First-principles data

formula	symmetry	system	method	remark	V/N [Å³/atom]	observed
NiZn2O4	Imma	-0.75% biaxial strain in the (010) plane	DFT (r2SCAN)	-	10.1	-
Al$_{2}$TiTa$_{2}$W$_{3}$	Pm, #6	-	hybrid DFT (HSE06)	-	16.0	-
Mn3Nb2Ru3	Cmmm	-	DFT (PBEsol)	-	13.8	-
TcMgF$_{6}$	R$\bar{3}$, #148	external pressure of 10 GPa	DFT (r2SCAN)	-	10.5	-
C$_{4}$O$_{2}$Se$_{4}$	P2$_{1}$/c, #14	-	rVV10	-	18.8	-
AgAlO2	Pna21	+1.5% uniaxial strain along [010]	PET-MAD-S 1.6+D3(BJ) (machine-learned potential)	-	12.7	unstrained AgAlO2 (Pna21): volume 12.73 Å³/atom (diffraction)
PtYb	Pm$\bar{3}$m, #221	-	hybrid DFT (HSE06)	-	21.2	PtYb (Pnma): volume 20.63 Å³/atom (diffraction)
WV$_{2}$Ti	Immm, #71	-	DFT (PBEsol)	-	14.4	-
Al$_{5}$Ni$_{2}$PtCo$_{2}$	P4/mmm, #123	-	DFT (r2SCAN)	-	12.1	-
MgMn2Rh3	P4/mmm	-	PET-OMat-S (machine-learned potential)	-	14.3	-
Li2InGaSe2Te2	P1	-	DFT (r2SCAN)	-	28.0	-
PdRhTi$_{6}$	Pm$\bar{3}$, #200	-	DFT-LDA	-	14.9	-
MoVPt2Te8	P2	-	r2SCAN+rVV10	doubtful	26.4	-
SnV	P6/mmm, #191	-	DFT (PBEsol)	-	19.3	-
CuMoTi$_{6}$	Pmmm, #47	-	HISS	-	16.1	-
Ru7Rh	P-6m2	-	DFT (r2SCAN)	-	13.6	-